Simulation summary

Pt-Al compound Pt2Al3 [P-3m1], at 12 GPa | DFT (LDA) | V/N: 14.7 A^3/atom
Pd6GeSi2 [P-62m], +2% biaxial strain in the (0001) plane | DFT (r2SCAN) | εzz (z normal to the (0001) plane): -3.681 %
barium lanthanum gallium oxide BaLaGaO4 [I4mm], -1.5% uniaxial strain along [001] | DFT-PBE | V/N: 14.6 A^3/atom [observed: unstrained BaLaGaO4 (P212121): volume = 15.42 Å³/atom (diffraction)]
indium gallium aluminum nitride InGa3Al2N6 [Cm], +3% biaxial strain in the (010) plane | DFT-PBEsol | ΔE vs. the undeformed cell: 23.18 meV/atom | average in-plane normal stress (+ tensile, − compressive): 10.50 GPa
ordered Na0.5Li0.5NbO2 [P-3m1] | DFT (LDA) (remark: doubtful: it includes the strain energy of another functional's geometry) | E_form: -2.65 eV per atom
gallium selenide GaSe, isolated sheet, +0.5% uniaxial strain along a shortest lattice vector | HSE06@PBE | calculated Eg^dir: 2.635 eV
orthorhombic Ca3NAs, +0.5% biaxial strain in the (010) plane | PBE0@PBE | calculated Eg^dir: 2.580 eV
Sc3InO4Se2 [Amm2] | DFT (LDA) | D(E) averaged from about 0.2 eV below to about 0.2 eV above EF: 0.082 states/eV per atom
ordered Ga0.5Al0.5Bi [Cm] | DFT (r2SCAN) | calculated VBM–CBM gap: 0.00 eV
ordered Cd0.5Mg0.5S0.5Se0.5 [P3m1], +1.5% uniaxial strain along [1-100], other dimensions held | DFT-PBE | calculated VBM–CBM gap: 1.15 eV
18R-ZnS, +1% uniaxial strain along [0001], other dimensions held | PET-MAD-S 1.6 (machine-learned potential) | ΔE vs. the undeformed cell: 0.864 meV/atom | σ (uniaxial, tension positive): 1.395 GPa
Al3B5C [Amm2], +3% biaxial strain in the (001) plane | DFT-PBE | a-axis lattice constant: 3.608 angstrom | b-axis length: 3.018 angstrom | lattice constant c: 15.14 angstrom | mass density: 2.962 g/cm^3 | mean nearest-neighbour distance: 1.932 angstrom | d_min(Al–first shell): 2.359 angstrom
ordered Ta0.5Nb0.5W2.5Mo0.5 [R3m], -1.6% biaxial strain in the (0001) plane | SevenNet-l3i5 (machine-learned potential) | V/N: 16.3 A^3/atom
Mo3ReS6Se2 [Cm], +4.5% shear strain between [100] and [010] | GFN1-xTB (tight binding) | D(E) averaged from about 0.4 eV below to about 0.4 eV above EF: 0.238 states/eV per atom
barium niobium tin oxide Ba2NbSnO6 [P4/mmm] | SevenNet-0 (machine-learned potential) (remark: without LO-TO splitting) | highest-frequency Γ mode without LO–TO splitting: 517 cm^-1
Zr6FeTe2 [P-62m], +1.5% shear strain between [0001] and [11-20] | DFT (LDA) | D(E) averaged from about 0.2 eV below to about 0.2 eV above EF: 0.904 states/eV per atom
silver manganese vanadium oxide Ag2MnV3O8 [R3m] | LAK (remark: not the ground state) | maximum site-projected spin moment: 4.409 Bohr magnetons
palladium cobalt silicide Pd4Co2Si3 [Amm2], spins ferromagnetic | DFT-PBE | D(E) averaged from about 0.2 eV below to about 0.2 eV above EF: 0.605 states/eV per atom | spin polarisation near the Fermi level: -24.85 % | maximum site-projected spin moment: 0.441 Bohr magnetons
KCs3BrICl2 [P4/mmm] | PET-OMat-S (machine-learned potential) | E_form: -1.90 eV per atom
In2B3N3As2 [R3m] | r2SCAN+rVV10 | calculated VBM–CBM gap: 0.00 eV
ordered InP0.8As0.2 [R3m] | DFT-PBE (remark: doubtful: the gap is so narrow that the bands may be crossed or inverted) | calculated Eg^dir: 0.098 eV
chromium selenide CrSe2, isolated sheet, +1% uniaxial strain in its plane, at right angles to a shortest lattice vector | DFT-PBE | D(E) averaged from about 0.2 eV below to about 0.2 eV above EF: 0.777 states/eV per atom | spin polarisation near the Fermi level: 85.02 % | maximum site-projected spin moment: 2.361 Bohr magnetons | ΔE vs. the undeformed cell: 0.541 meV/atom | in-plane uniaxial stress (+ tensile, − compressive): 0.496 N/m
iron cobalt selenide Fe5CoSe6 [P-3m1] | DFT-PBE | E_form: -0.08 eV per atom
yttrium scandium indium nitride YScIn2N4 [P2/m] | MACE-MPA-0 (machine-learned potential) (remark: without LO-TO splitting) | highest-frequency Γ mode without LO–TO splitting: 512 cm^-1